NaTaO3 (sodium tantalate) (space group No. 63); HSE; theoretical bandgap energy: 3.9 eV; vs experimental value: NaTaO3 (orthorhombic, Pnma): band gap 4.1 eV (direct)
Mo7OsSe16 (space group No. 8); optB88-vdW; theoretical bandgap energy: 0.4 eV
O32ThZr15 (space group No. 1); PBE0; theoretical bandgap energy: 6.2 eV
Ga27As25N2 (space group P1); HSE; theoretical bandgap energy: 0.9 eV
Ba2C3FLaO9 (space group No. 11); HSE; theoretical bandgap energy: 6.6 eV
GaNd3O6 (space group No. 36); HSE (remark: 4f levels left out); theoretical bandgap energy: 5.3 eV
AlLu2Ni2 (space group No. 71); LDA; theoretical bandgap energy: 0.0 eV
cubic lithium zinc antimonide; HSE; theoretical bandgap energy: 1.4 eV
AgAs16Be7Sn8 (space group No. 82); r2SCANh; theoretical bandgap energy: 0.0 eV
GaGeTe (gallium germanium telluride) (space group No. 166); HSE06+D3; theoretical bandgap energy: 0.7 eV
Cd11NbTe16Zn4 (space group No. 42); HSE; theoretical bandgap energy: 0.6 eV
cubic calcium titanate; HSE; theoretical bandgap energy: 3.4 eV; vs experimental value: CaTiO3 (orthorhombic perovskite, Pnma): band gap 3.5 eV